- AlCoSi (space group F-43m, #216), (111) slab, treated as non-magnetic: DFT (r2SCAN) specific surface energy 1.67 J/m²
- Zr3HgPbB4Bi (space group P3m1): DFT (r2SCAN) calculated density 8.97 g/cm^3, ΔE vs. competing phases 77 meV/atom, cohesive energy per atom 5.40 eV atom⁻¹, density of states at the Fermi level 0.38 per eV per atom
- BaHfN2 (space group P4/nmm), neutral N vacancy: DFT (r2SCAN) change in net magnetic moment per vacancy 0.00 μB
- Lu14YAgBi16O48 (space group P1): r2SCANh V/N 15.5 Å³/atom
- Nb3Ge (niobium-germanium) (space group P1, #1): DFT (r2SCAN) V/N 17.6 Å³/atom [measured: Nb3Ge (Pm-3n): volume 17.25 Å³/atom (diffraction)]
- CaLa4Te4 (space group I4/m, #87): DFT (r2SCAN) net magnetization 0.00 μB per atom
- N2O2RbThY2 (space group R-3m, #166): r2SCAN+rVV10 net magnetization 0.00 μB per atom
- InRh12Sb10Se13 (space group P1), (010) surface: r2SCAN+rVV10 specific surface energy 1.32 J/m²
- CaCuSF (space group P4/nmm): DFT (r2SCAN) theoretical energy band gap 2.09 eV
- AlGeW (space group P3_212, #153): DFT (r2SCAN) bulk modulus 191 GPa
- GePt8 (space group I4/mmm, #139): DFT (r2SCAN) shear modulus 49 GPa, tensile modulus 139 GPa
- BaHf6N18Rb2Sc9 (space group P-31m, #162): a learned potential, on slabs that it relaxed and DFT didn't Wulff-averaged surface energy from slabs optimized by a machine learning interatomic potential without DFT relaxation 0.66 J/m², percentage area of the dominant form in the equilibrium habit, from slabs optimised with a machine-learned interatomic potential and not DFT 66 %, flatness of the Wulff construction from slabs optimized with a machine-learned interatomic potential and not with DFT 4.55, elongation of the equilibrium crystal shape from slabs relaxed with a machine-learned potential rather than DFT 1, Wulff shape sphericity (MLIP-relaxed slabs, no DFT relaxation) 0.60
- BaB2S (space group P4/mmm): r2SCAN+rVV10 calculated density 4.25 g/cm^3, ΔE vs. competing phases 19 meV/atom, cohesive energy per atom 5.72 eV atom⁻¹
- MoO6Sr3 (space group P1, #1), element: O: DFT (r2SCAN) formation energy of a surface O vacancy 3.14 eV
- V2O5 (vanadium pentoxide) (space group P4_2/mbc, #135): r2SCAN+U V/N 14.7 Å³/atom [measured: V2O5 (Pmmn): volume 12.80 Å³/atom (292 K, diffraction)]
- HfInNaSe6Te (space group C2, #5): r2SCAN+rVV10 E_form -0.83 eV atom⁻¹
- ReB2-type WB2 (space group P63/mmc): DFT (r2SCAN) calculated density 11.94 g/cm^3, ΔE vs. competing phases -35 meV/atom, cohesive energy per atom 7.14 eV atom⁻¹, density of states at the Fermi level 0.11 per eV per atom [measured: WB2 (hexagonal): density 12.75 g/cm³]
- Al10Gd12Mg3O48Si6 (space group P1, #1): DFT (r2SCAN) bulk modulus 160 GPa
- NbSe6Sn3Ta2 (space group P6_3, #173): r2SCAN+rVV10 V/N 23.0 Å³/atom
- Sr3(AsO4)2 (space group R-3m): hybrid DFT (HSE06) theoretical energy band gap 6.15 eV
- GdMo5O8 (space group P21/c): r2SCAN+U theoretical energy band gap 1.60 eV
- Ca2CsLiO10Re2 (space group P4/nmm, #129): DFT (r2SCAN) V/N 16.9 Å³/atom
- Ni2O14Re2SnTe (space group P3, #143): r2SCAN+U+rVV10 net magnetization 0.00 μB per atom
- InMg14Mn (space group P-6m2, #187): DFT (r2SCAN) V/N 21.9 Å³/atom